First-principles data

Ca2NiGe3 [Pnnm]
functional: PBE
a-axis length: 10.87 angstrom
b lattice parameter: 11.02 angstrom
c-axis lattice parameter: 4.133 angstrom

monoclinic SnNa$_{4}$O$_{3}$ [Cc]
functional: WC
remark: doubtful: it includes the strain energy of another functional's geometry
heat of formation: -1.40 eV per atom

rhombohedral MnTe [R-3m]
functional: r2SCAN
remark: doubtful: it includes the strain energy of another functional's geometry
heat of formation: -0.50 eV per atom
measured: MnTe (P63/mmc): formation enthalpy = -26.2 kcal/mol (298 K, vaporisation measurements)

tetragonal Pd$_{3}$Pt$_{3}$Fe$_{2}$ [P4mm]
functional: SevenNet-l3i5 (machine-learned potential)
C$_{44}$: 80.33 GPa
Poisson's ratio (Voigt–Reuss–Hill average): 0.358
polycrystalline longitudinal sound velocity: 4.695 km/s
shear sound speed (polycrystalline): 2.211 km/s
θ$_{D}$ from the mean sound velocity: 301.1 K

cubic Laves phase Zn$_{2}$Zr, external pressure of 4 GPa
functional: r2SCAN
cell volume per atom: 16.0 Å^3/atom
measured: Zn2Zr (Fd-3m) at ambient pressure: volume = 16.86 Å³/atom (diffraction)

PtPdNi2 [Cm], spins ferromagnetic
functional: LAK
net magnetic moment μ: 0.62 μB per atom

rhombohedral Ba$_{2}$PCl [R-3m], +3% biaxial strain parallel to (10-10)
functional: PBEsol
a-axis length: 4.548 angstrom
c-axis lattice parameter: 23.00 angstrom
calculated density: 4.023 g/cm^3
mean NN distance: 3.187 angstrom
shortest center-to-vertex distance in the Cl coordination polyhedron: 3.363 angstrom
longest center-to-vertex distance in the Cl coordination polyhedron: 3.435 angstrom
measured: unstrained Ba2PCl (anti-α-NaFeO2 type, R-3m): a = 4.63, c = 22.71 Å, density = 4.01 g/cm³

orthorhombic SnTi$_{2}$Ba$_{3}$O$_{9}$ [Pmm2]
functional: SevenNet-0 (machine-learned potential)
lowest optical-branch frequency at the BZ center (negative for an imaginary mode): -191.3 cm^-1

rhombohedral Ta$_{2}$CSi [R-3m]
functional: PET-OMAD-S (machine-learned potential)
C$_{11}$: 250.9 GPa
C$_{12}$: 151.8 GPa
C$_{13}$: 181.0 GPa
C$_{33}$: 304.8 GPa
C$_{44}$: -39.19 GPa

InGa2Al3N6 [Cm]
functional: PBE
electron band mass: 0.21 m0

hexagonal Pb$_{3}$CuZr$_{5}$ [P6$_{3}$/mcm], -1% biaxial strain parallel to (0001)
functional: PBE
a-axis length: 8.696 angstrom
c-axis lattice parameter: 5.989 angstrom
calculated density: 9.664 g/cm^3
mean NN distance: 2.856 angstrom
shortest center-to-vertex distance in the Cu coordination polyhedron: 2.702 angstrom
longest center-to-vertex distance in the Cu coordination polyhedron: 2.994 angstrom

tetragonal Ba$_{5}$Ge$_{3}$H [I4/mcm]
functional: PET-OMAD-S (machine-learned potential)
bulk elastic modulus: 24 GPa